Computed values

hexagonal SrNiO3 [P63mc] by PBEsol (remark: without LO-TO splitting) -> highest Γ-point phonon frequency 668 cm⁻¹
tetragonal BaSrCa2Sb2O [I4mm], -2.4% isotropic strain within the (001) plane by PBEsol0 (remark: without LO-TO splitting) -> highest Γ-point phonon frequency 318 cm⁻¹
2Ha-TaSe2, under uniaxial strain of +0.8% in the [1-100] direction by rVV10 (remark: without LO-TO splitting) -> highest Γ-point phonon frequency 248 cm⁻¹
ScInAl2N4 [C2/m], +0.8% biaxial strain in the (100) plane by r²SCAN (remark: without LO-TO splitting) -> highest Γ-point phonon frequency 664 cm⁻¹
rhombohedral Bi2Sb2S3Te3 [R-3m], +6.75% [1-100]/[0001] shear strain by r2SCAN+D3(BJ) (remark: without LO-TO splitting) -> highest Γ-point phonon frequency 249 cm⁻¹
cubic Sr3AsBr3 [Pm-3m] by PBEsol (remark: without LO-TO splitting) -> highest Γ-point phonon frequency 151 cm⁻¹
cubic RhPdCuAl [F-43m] by PBEsol (remark: without LO-TO splitting) -> highest Γ-point phonon frequency 290 cm⁻¹
SrAuAs [P63/mmc] by PET-OMAD-S (machine-learned potential) (remark: without LO-TO splitting) -> highest Γ-point phonon frequency 170 cm⁻¹
orthorhombic IrPdSi2 [Pmn21] by PET-OMat-S (machine-learned potential) (remark: without LO-TO splitting) -> highest Γ-point phonon frequency 415 cm⁻¹
rhombohedral NaBiTe2 [R-3m] by PET-MAD-S 1.6 (machine-learned potential) (remark: without LO-TO splitting) -> highest Γ-point phonon frequency 136 cm⁻¹
rhombohedral LuScB2O6 [R-3] by PET-OMat-S (machine-learned potential) (remark: without LO-TO splitting) -> highest Γ-point phonon frequency 1200 cm⁻¹
Sc2SSe2 [C2/m] by r²SCAN (remark: without LO-TO splitting) -> highest Γ-point phonon frequency 323 cm⁻¹
triclinic ZnScAlSe3Te [P1], in the unit cell of ZnGaAlSe3Te by PBEsol (remark: without LO-TO splitting) -> highest Γ-point phonon frequency 360 cm⁻¹
tetragonal CaBiO2I [I4mm] by r²SCAN (remark: without LO-TO splitting) -> highest Γ-point phonon frequency 445 cm⁻¹
rhombohedral Co2NiIn2 [R3m], in the unit cell of Co2NiAl2 by PET-OMat-S (machine-learned potential) (remark: without LO-TO splitting) -> highest Γ-point phonon frequency 327 cm⁻¹
tetragonal Fr2AgYBr2Cl4 [I4/mmm] by PBEsol (remark: without LO-TO splitting) -> highest Γ-point phonon frequency 266 cm⁻¹
orthorhombic BaSrCu3O5 [Amm2] by MACE-MPA-0 (machine-learned potential) (remark: without LO-TO splitting) -> highest Γ-point phonon frequency 554 cm⁻¹
trigonal NaRhS2 [P-3m1] by SevenNet-0 (machine-learned potential) (remark: without LO-TO splitting) -> highest Γ-point phonon frequency 296 cm⁻¹
Sc3Co2Ga [P4/mmm], -1.2% uniaxial strain along [001] by PBEsol (remark: without LO-TO splitting) -> highest Γ-point phonon frequency 309 cm⁻¹
orthorhombic RhPt2Zn [Cmmm], -1.5% isotropic strain within the (001) plane by HSEsol (remark: without LO-TO splitting) -> highest Γ-point phonon frequency 254 cm⁻¹
tetragonal MgYScPt2 [I-4m2], ε_biax = +1.5% in the (001) plane, all other strains zero by PBEsol (remark: without LO-TO splitting) -> highest Γ-point phonon frequency 332 cm⁻¹
cubic Fe3Al [Fm-3m] by r²SCAN (remark: without LO-TO splitting) -> highest Γ-point phonon frequency 355 cm⁻¹
cubic MnRh2Ga [Fm-3m] by SevenNet-0 (machine-learned potential) (remark: without LO-TO splitting) -> highest Γ-point phonon frequency 215 cm⁻¹
monoclinic Cu4Hg2SiGeS8 [Pm] by PBEsol (remark: without LO-TO splitting) -> highest Γ-point phonon frequency 494 cm⁻¹
orthorhombic KInSe [Cmcm], in the unit cell of KAuSe by HSE06 (remark: without LO-TO splitting) -> highest Γ-point phonon frequency 218 cm⁻¹
rhombohedral Sr3VBiO8 [R3m] by SevenNet-0 (machine-learned potential) (remark: without LO-TO splitting) -> highest Γ-point phonon frequency 805 cm⁻¹
trigonal In2Ga2STe3 [P3m1], ε_biax = +3% in the (0001) plane, all other strains zero by r2SCAN+D3(BJ) (remark: without LO-TO splitting) -> highest Γ-point phonon frequency 275 cm⁻¹
orthorhombic Ti4Pt4Ge3Si [Amm2] by PET-OMAD-S (machine-learned potential) (remark: without LO-TO splitting) -> highest Γ-point phonon frequency 333 cm⁻¹
CrIr3 [Pm-3m], +3% uniaxial strain along [111] by MACE-MPA-0 (machine-learned potential) (remark: without LO-TO splitting) -> highest Γ-point phonon frequency 182 cm⁻¹
orthorhombic InAl2P3 [Imm2], at a pressure of 4 GPa by PBEsol (remark: without LO-TO splitting) -> highest Γ-point phonon frequency 467 cm⁻¹
rhombohedral Ti4ZrV3C4 [R3m] by PET-OMAD-S (machine-learned potential) (remark: without LO-TO splitting) -> highest Γ-point phonon frequency 713 cm⁻¹
rhombohedral KN3 [R-3m] by PBEsol (remark: without LO-TO splitting) -> highest Γ-point phonon frequency 2171 cm⁻¹ [experimental value: KN3 (I4/mcm): highest zone-centre phonon = 2030 cm⁻¹ (powder, IR spectroscopy)]